The (0001) face of rhombohedral Mo4Ti (R-3m) (18.1 Å film) was studied in LDA, where its theoretical VBM–CBM gap equals 0.00 eV.
The (010) face of orthorhombic Y2CaTe3 (Immm) (6.1 Å film) was studied in GGA-PBEsol, where its theoretical VBM–CBM gap equals 0.00 eV.
Within HISS+SOC, the (001) surface of SnS (P4/nmm) (23.0 Å film) is found to have a theoretical VBM–CBM gap of 1.19 eV. In the lab, bulk SnS (orthorhombic (GeS-type, Pnma)) shows a band gap of 1.16 eV (single crystal, 20 K, x-polarised optical absorption).
Within HSE06, the (100) surface of TiNiGe2 (P4/nmm) (5.5 Å film) is found to have a theoretical VBM–CBM gap of 0.00 eV.
cubic CaF2 (calcium fluoride) (Fm-3m) was studied in HISS, where its theoretical VBM–CBM gap equals 10.50 eV. Experimentally, it has a band gap of 12.0 eV (approximate value).
Within HSE06, the (11-20) face of trigonal Cu7Ag2 (P-31m) (6.8 Å film) is found to have a theoretical VBM–CBM gap of 0.00 eV.
The (010) surface of TiMo3 (Immm) (8.8 Å film) was studied in BEEF-vdW, where its theoretical VBM–CBM gap equals 0.00 eV.
Within sX-LDA, the (110) face of tetragonal Sn2Pb3S3Se2 (I4mm) (11.8 Å film) is found to have a theoretical VBM–CBM gap of 1.41 eV.
The (100) face of tetragonal ScSrP (P4/nmm) (16.6 Å film) was studied in HSE03, where its theoretical VBM–CBM gap equals 0.00 eV.
The (10-10) face of hexagonal Mn3Zr3Ge2Si (P-62m) (17.0 Å film) was studied in HSE06, where its theoretical VBM–CBM gap equals 0.00 eV.
Within SG4, the (010) face of monoclinic AlSc2Y3N6 (C2/m) (14.7 Å film) is found to have a theoretical VBM–CBM gap of 0.24 eV.
Within HSE06, the (100) face of orthorhombic NiS2 (nickel disulfide) (Pnnm) (9.0 Å film) is found to have a theoretical VBM–CBM gap of 0.00 eV. Experimentally, bulk NiS2 (vaesite, Pa-3) has a band gap of 0.3 eV (300 K, approximate value).
The (100) face of tetragonal GaPtBa (P4/nmm) (11.6 Å film) was studied in TM, where its theoretical VBM–CBM gap equals 0.00 eV.
Within rev-vdW-DF2, Ta4Nb2Mo (Cmmm) is found to have a theoretical VBM–CBM gap of 0.00 eV.
rhombohedral Au3Mg4As (R-3m) was studied in MS-B86bl, where its theoretical VBM–CBM gap equals 0.00 eV.
Within GGA-PBEsol, a (101)-oriented film of In2Pd4La (about 9 Å thick (on the ordered crystal's own axes), with Ga for the outermost In) is found to have a theoretical VBM–CBM gap of 0.00 eV.
The (100) surface of Ba2Mg6In (C2/m) (10.6 Å film) was studied in HISS, where its theoretical VBM–CBM gap equals 0.00 eV.
rhombohedral RuLa2Si (R3m) was studied in HSE06, where its theoretical VBM–CBM gap equals 0.00 eV.
Within HSEsol, the (010) face of monoclinic NbHf2VC4 (C2/m) (4.7 Å film) is found to have a theoretical VBM–CBM gap of 0.00 eV.
Within mBEEF, the (100) face of orthorhombic SrO3 (Aea2) (8.8 Å film) is found to have a theoretical VBM–CBM gap of 3.13 eV.
A two-dimensional structure of monoclinic AsSe2 (C2/m) (1 layer) was studied in r2SCAN+rVV10, where its theoretical VBM–CBM gap equals 1.05 eV.
monoclinic ScY5N6 (C2/m) was studied in GGA-PBEsol (remark: doubtful: the gap is so narrow that the bands may be crossed or inverted), where its theoretical VBM–CBM gap equals 0.03 eV.
The (11-20) face of rhombohedral NiLaO3 (R-3c) (10.8 Å film) was studied in GGA-PBEsol, where its theoretical VBM–CBM gap equals 0.00 eV. Experimentally, bulk NiLaO3 (R-3c) has a band gap of 0 eV (a metal, no gap).
orthorhombic Ag3Y3Cd2Mg4 (Imm2) was studied in HSE06, where its theoretical VBM–CBM gap equals 0.00 eV.